Computed values

[rev-vdW-DF2] Mo2WNbS8 [Cm] (remark: doubtful): density of states within about 0.4 eV of the Fermi energy = 0.235 states/eV per atom
[PET-OMat-S (machine-learned potential)] cadmium(II) telluride (CdTe), Cl atom occupying a Te lattice site, 1 in 16: ΔE_sub = -0.43 eV
[DFT-PBE] hcp nickel [P63/mmc], (10-10) surface plane, 8.6 Å film: mean NN distance = 2.436 Å, extent of the slab's atomic coordinates along the surface normal = 6.934 Å, minimum interatomic distance = 2.412 Å
[DFT-PBE] InGaPAs [R3m], (11-20) surface, 4.1 Å film: E_vac − E_CBM = 3.62 eV
[DFT-PBE] AlVScAs [Pmn21], (100) surface plane, 7.5 Å film: work function Φ = 3.75 eV
[rigid-ion Morse (force field)] scandium(III) oxide (Sc2O3) [P-3m1], (0001) surface plane, 5.5 Å film: surface energy per unit area = 0.53 J/m2
[DFT-PBE] NiCoGeSi [Pmn21]: density of states within about 0.2 eV of the Fermi energy = 0.340 states/eV per atom
[DFT-PBE] TaHf [R-3m], (11-20) surface plane, 10.6 Å film: work function Φ = 2.97 eV
[DFT (r2SCAN)] alpha-titanium(III) chloride: total magnetic moment per atom = 0.25 μ_B/atom
[DFT-PBEsol] WC-type NbN [P-6m2], (11-20) surface, 7.3 Å film: surface energy per unit area = 3.21 J/m2
[DFT-PBE] RuAl [P4/mmm], under -2.4% of biaxial strain in the (001) plane: density of states within about 0.4 eV of the Fermi energy = 0.702 states/eV per atom
[HSE06+D3(BJ)] Bi4Se3SI4 [Pm]: computed band gap = 2.26 eV
[DFT-PBE] gallium bismide (GaBi) [P4/nmm], (100) surface plane, 9.3 Å film: work function Φ = 4.03 eV
[GFN1-xTB (tight binding)] Si9C8As [R3m], far pair: E_int of the pair (< 0 for attraction) = -0.510 eV
[DFT (r2SCAN)] Al2CuCo [P4/mmm]: density of states within about 0.4 eV of the Fermi energy = 0.416 states/eV per atom
[AM05] TaP4 [P4/mmm], (101) surface plane, 8.1 Å film: surface energy per unit area = 1.01 J/m2
[DFT (r2SCAN)] indium gallium zinc oxide (InGaZnO4) [R3m], (11-20) surface plane, 8.4 Å film: E_vac − E_CBM = 4.33 eV
[HSE06@PBE] zinc telluride (ZnTe), (110) surface plane, 6.6 Å film: ionisation energy = 5.77 eV; vs lab value: ionisation energy = 5.76 eV ((110) face)
[WC] ordered AlP0.2As0.8 [R3m], (11-20) surface plane, 8.0 Å film (remark: doubtful: it includes the strain energy of another functional's geometry): surface energy per unit area = 0.81 J/m2
[hybrid DFT (HSE06)] ordered Mg0.75Zn0.25O [C2/m], (010) surface plane, 7.5 Å film: computed band gap = 2.81 eV
[LDA+SOC] 3R-WS2 [R3m], sheet, 1 layer: E_vac − E_CBM = 4.17 eV
[DFT-PBEsol] SiP, sheet: E_vac − E_CBM = 3.86 eV
[DFT-PBEsol] Cd3SSe2 [P3m1], neutral Cd vacancy (site 3 of 6), 36-atom cell (remark: doubtful: the moment doesn't fit the electron count, so bands are partly filled on this k-mesh): total spin moment ms of the cell = 1.299 μ_B, maximum local spin moment = 0.131 μ_B
[DFT (LDA)] CoTiSi [Pnma], (010) surface plane, 3.7 Å film (remark: doubtful: it includes the strain energy of another functional's geometry): surface energy per unit area = 2.74 J/m2